First-principles data

At the LDA level, Zn3NF3 (space group Pm-3m) shows a computed smallest direct gap of 2.883 eV. At the DD-r2SCANH level, GeBiTe2Se (space group C2) (-1% biaxial strain in the (001) plane) shows a computed smallest direct gap of 0.905 eV. At the PBEsol level, CdHgS₂ (space group R3m) (P = 4.5 GPa) (remark: doubtful: the gap is so narrow that the bands may be crossed or inverted) shows a computed smallest direct gap of 0.131 eV. According to evGW0@r2SCAN, K2AgRhH6 (space group P-3m1) has a computed smallest direct gap of 4.394 eV. At the M08-SO level, SrCuAgSnSSe₃ (space group P1) shows a computed smallest direct gap of 3.848 eV. At the HSE06 level, HgGa₄Sb₄Te (space group R3m) shows a computed smallest direct gap of 0.489 eV and a hole mass (harmonic mean over directions) of 0.072 m_e. According to HSE03, YInS₂ (space group R3̄m) (using the ScInS₂ cell parameters) has a computed smallest direct gap of 1.751 eV. According to optB86b-vdW, ZnC₄H₄S₄ (space group C2) has a computed smallest direct gap of 2.299 eV. According to HISS, Na₂Ga₂O₂SSe (space group Pm) (+2% (001) biaxial strain, out-of-plane dimension fixed) has a computed smallest direct gap of 4.035 eV. According to HSE03, chalcopyrite-type ZnSiP₂ has a computed smallest direct gap of 1.841 eV. Measurements on it find a smallest direct gap of 2.98 eV (chalcopyrite, A transition, pseudodirect material). According to HSEsol+SOC, AgHg2GaTe4 (space group I-42m) (on the lattice of AgCd2GaTe4) has a computed smallest direct gap of 0.196 eV. At the HSE06 level, In₂Al₂PSb₃ (space group Pmm2) shows a computed smallest direct gap of 1.022 eV. At the LDA level, Ba₂SrWO₆ (space group R3̄) shows a computed smallest direct gap of 3.073 eV. At the DD-RSH-CAM level, SrAgI₂Br (space group C2) (using the BaAgI₂Br cell parameters) shows a computed smallest direct gap of 4.700 eV. According to HSE06, Cd₅ZnSe₄Te₂ (space group P3m1) has a computed smallest direct gap of 0.850 eV. According to HSE06, CuBS₂ (space group I4̄2d) (+0.5% [110] uniaxial strain) has a computed smallest direct gap of 2.764 eV. As measured, unstrained CuBS2 (I-42d) has a band gap of 3.61 eV (powder, UV-Vis diffuse reflectance). According to GW (G0W0 from PBEsol), ScCd₃AlO₆ (space group R3m) (using the ScZn₃AlO₆ cell parameters) has a computed smallest direct gap of 2.393 eV. At the r2SCAN+rVV10 level, InAlO₃ (space group R3m) (+1% [112̄0] uniaxial strain) shows a computed smallest direct gap of 3.100 eV. At the PBEsol level, Cs₅AuO₂S (space group P4/mmm) shows a computed smallest direct gap of 1.356 eV. At the DD-PBE0 level, BaPdO3 (space group P6322) shows a computed smallest direct gap of 3.799 eV. At the HSE06+D3(BJ) level, TiPtSSe3 (space group Pm) (-0.75% biaxial strain in the (100) plane) shows a computed smallest direct gap of 0.820 eV, an energy relative to the unstrained cell of 1.349 meV/atom and a mean in-plane stress, positive in tension of -1.393 GPa. At the r2SCAN level, Pb₂SeTe (space group R3m) shows a computed smallest direct gap of 1.337 eV. Experiment gives PbSe0.5Te0.5 (alloy, Fm-3m) a band gap of 0.3 eV (300 K, optical gap). According to r2SCAN, Sn₄GeTe₅ (space group I4) ([100]–[001] shear strain: +2.25%) has a computed smallest direct gap of 0.342 eV. According to HSE06, MgCd₂S₃ (space group Immm) ([010]–[001] shear strain: +1.5%) has a computed smallest direct gap of 1.699 eV.